SmFeGe2O7 (P21/c): calculated and measured properties

### Volume
| source | value | notes |
|---|---|---|
| measured | 12.37 Å³/atom | 300 K, diffraction |
| r2SCAN+U | 12.41 Å³/atom | calculated |